compound	symmetry	case	theory	result	experimental value
gallium aluminum nitride Ga2AlN3	P3m1	+1.6% biaxial strain in the (10-10) plane, other dimensions held	PBEsol	total energy per atom referenced to zero strain 7.732 meV/atom; average in-plane stress (σxx + σyy)/2 (tensile > 0) 6.956 GPa	-
nickel sulfide NiS	F-43m	-	r²SCAN	average volume per atom 15.6 A^3/atom	NiS (R3m): volume 14.02 Å³/atom (diffraction)
orthorhombic NaOH	-	-	PBEsol	theoretical direct band gap 2.757 eV	-
orthorhombic perovskite SrZrO3	Pnma	-	vdW-DF-C09	average volume per atom 13.8 A^3/atom	volume 13.79 Å³/atom (diffraction)